With r2SCAN+rVV10, we obtain for the (011̄8) facet of indium aluminum arsenide InAlAs₂ [R3m, rhombohedral] a surface energy per unit area of 0.80 J/m^2.

Calculations on the (331) facet of L21 Pd₂TiIn with DFT-r2SCAN yield an electron work function of 4.04 eV.

Calculations on Al3 Ba2 O18 Sb3 Sr4 [P3̄m1, trigonal] with DFT-r2SCAN yield a bulk modulus K of 152 GPa.

Calculations on the copper magnesium zinc telluride CuMgZnTe₃ [C2/m, monoclinic] with r2SCAN+rVV10 (remark: the magnetic order is undecided) yield a net magnetic moment μ of 0.05 μ_B/atom.

With DFT-r2SCAN, we obtain for a H interstitial in scandium hafnium zirconium nitride ScHfZr₂N₄ [R3̄m, rhombohedral] a binding energy of an extra hydrogen atom to the host lattice of -1.37 eV, a ΔV on adding one H atom of 3.0 Å³ and a change in total magnetization of the cell upon insertion of one H atom of 0.00 μB.

With r2SCAN+U+rVV10, we obtain for B2 Cu3 O6 [Cmmm, orthorhombic] a maximum local magnetic moment of 0.74 μB, a magnetization of 0.00 T and an energy of the lowest non-ferromagnetic order relative to the ferromagnetic state of -17 meV per magnetic atom.

Calculations on B12 C2 Zn1 [Imma, orthorhombic] with DFT-r2SCAN yield an average volume per atom of 7.2 Å3/atom.

Calculations on the nickel silicide Ni₃Si₈ [P3̄m1, trigonal] with DFT-r2SCAN yield an average volume per atom of 15.0 Å3/atom.

Calculations on the (101) facet of barium cadmium oxide BaCdO₂ [Pnma, orthorhombic] with DFT-r2SCAN yield an ionisation energy of 3.09 eV.

With DFT-PBEsol, we obtain for the (101̄0) facet of barium thorium molybdenum antimonide Ba₃Th₃MoSb₂ [P6̄2m, hexagonal] an electron work function of 2.35 eV.

Calculations on the Ni-Cu-Zn compound NiCu₂Zn [P4/mmm, tetragonal] with DFT-r2SCAN yield an average volume per atom of 11.5 Å3/atom. In experiments on it, the volume is 12.01 Å³/atom (diffraction).

With DD-r2SCANH with spin-orbit coupling, we obtain for La₂Mo₃O₁₂ (lanthanum(III) molybdate) [C2/c, monoclinic] a calculated band-gap energy of 6.24 eV. Measurements on it find a band gap of 3.6 eV (crystalline La2Mo3O12 with isolated MoO4 tetrahedra, powder, diffuse reflectance).